Calculated properties

Rb2CN2 [C2/m] by r2SCANh → calculated widest DOS gap near the Fermi level EF 4.037 eV, calculated HOMO-LUMO gap 4.037 eV
Ga2BP3 [P3m1], (11-20) face, slab thickness = 3.6 Å by r²SCAN → E_vac − E_CBM 3.83 eV
RuIr3 [Pm-3m], (111) face, slab thickness = 4.4 Å by PBEsol → specific surface energy 2.77 J/m^2
AgPbSeF [P4/nmm], (100) face, slab thickness = 12.3 Å by r2SCAN+SOC → calculated energy gap 1.53 eV
Ir2CoPt [P4mm], (110) surface, 5.7 Å film by vdW-DF-C09 → electron work function 5.13 eV
Pd4Au [Immm] by r²SCAN → cell volume per atom 15.4 Å^3/atom
MgPtAl5 [P4/mmm] by optB88-vdW → density of states N(E) averaged over approximately EF ± 0.4 eV 0.336 states/eV per atom
KNa2YBr3Cl3 [P1] by LDA (remark: doubtful: it includes the strain energy of another functional's geometry) → E_form -2.08 eV atom⁻¹
CaPb2Te3, (010) film, about 10 Å thick, with Sr for the outermost Ca by PBEsol → E_vac − E_CBM 3.35 eV
CaTaN2 [R-3m], (10-10) face, slab thickness = 5.4 Å by r²SCAN → nearest-neighbor distance averaged over all atoms 2.024 Å, film thickness (nucleus to nucleus) 6.302 Å, minimum interatomic distance 1.811 Å
Hf4AuC2P [P-6m2], (11-20) face, slab thickness = 8.3 Å by optPBE-vdW → electron work function 4.05 eV
MgCdSSe [Pm], point defect As(S) (next to 3 Cd and 1 Mg), 1 in every 8 substituted by r2SCAN+D4 → substitutional energy 3.03 eV
Cu2HgSnSe2Te2 [C2] by r2SCAN+SOC (remark: doubtful: it includes the strain energy of another functional's geometry) → E_form -0.26 eV atom⁻¹
La2Ni9Si [Cmmm], neutral point defect V(Ni) (site 2 of 4), 36-atom host supercell by r²SCAN → density of states N(E) averaged over approximately EF ± 0.4 eV 0.860 states/eV per atom
InAl2As2Sb [I-4m2], (100) face, slab thickness = 6.3 Å by HSE06 → IP 5.28 eV
CaCu3Ir4O12 [Im-3], point defect Fe(Cu), 1 in every 6 substituted by r²SCAN → spin polarisation of the electronic states near the Fermi level 39.05 %, net spin magnetic moment per cell 1.033 μ_B, largest atomic spin magnetic moment 2.636 μ_B
Ti6N2O [P-31m], (10-10) face, slab thickness = 4.5 Å by HSE06 (remark: doubtful: it includes the strain energy of another functional's geometry) → specific surface energy 2.79 J/m^2
SrCuCrAs2 [I-4m2], (100) face, slab thickness = 6.0 Å by PBEsol → calculated energy gap 0.00 eV
Ba4Rh2AuZn [P-6m2] by PBEsol (remark: without LO-TO splitting) → top zone-centre optical mode 184 cm-1
Pd2Ag5 [C2/c], (001) surface, 3.7 Å film by r2SCAN+SOC (remark: doubtful: it includes the strain energy of another functional's geometry) → specific surface energy 1.34 J/m^2
Ti4GaC2 [Cmcm], neutral point defect V(Ti) (4-fold site), supercell size: 42 atoms, reference: pure elements by PBEsol → E_f 6.72 eV
Mg9In2Sn [P4/mmm], neutral point defect V(In), supercell size: 24 atoms, reference: pure elements by HSE06 (remark: doubtful: it includes the strain energy of another functional's geometry) → E_f 1.43 eV
WV2O6 [P42/mnm] by HSE06 → largest atomic spin magnetic moment 1.558 μ_B; vs measured: ordered moment = 0.9 μB (for V, neutron powder diffraction)
MoVSeTe3 [C2/m], 2D sheet, 4-layer by HSE06 → electron work function 5.03 eV
CaBi2O4 [Fdd2], (010) face, slab thickness = 8.9 Å by PBEsol → nearest-neighbor distance averaged over all atoms 2.162 Å, film thickness (nucleus to nucleus) 7.173 Å, minimum interatomic distance 2.108 Å
Rb2TiBr4I2 [C2/m] by PBEsol → E_form -1.52 eV atom⁻¹
Sc2GaSn3 [I4_1/amd], (001) face, slab thickness = 22.6 Å by r²SCAN → nearest-neighbor distance averaged over all atoms 2.959 Å, film thickness (nucleus to nucleus) 20.93 Å, minimum interatomic distance 2.938 Å
Hf3ZrC2S2 [P3m1], neutral point defect S(C) (next to 3 Hf and 3 Zr), 32-atom host supercell by PBEsol → density of states N(E) averaged over approximately EF ± 0.4 eV 0.282 states/eV per atom
BaScCuSe3 [P2_1/m] by PBEsol → E_form -1.50 eV atom⁻¹
rhombohedral BiFeO3 [R3c], Be substituting for Bi, 1 in 8 by rev-vdW-DF2 → net spin magnetic moment per cell 0.993 μ_B, largest atomic spin magnetic moment 3.598 μ_B
SrRuSi2, (010) slab, ~8 Å thick, indexed on the ordered crystal's axes by HSE06 → density of states N(E) averaged over approximately EF ± 0.2 eV 0.446 states/eV per atom
ordered GaP0.2As0.8 [Imm2], (100) face, slab thickness = 4.0 Å by PBEsol+D3(BJ) → IP 5.25 eV